DFT results

Al1 Lu1 N2 (P4/mmm, no. 123), on the lattice of GaAlN2 by GGA-PBEsol → calculated band gap E_g 0.00 eV
Mn (Im-3m), at 9 GPa by SCAN → calculated band gap E_g 0.00 eV [expt.: Mn (P4132) at ambient pressure: band gap = 0 eV (a metal, no gap)]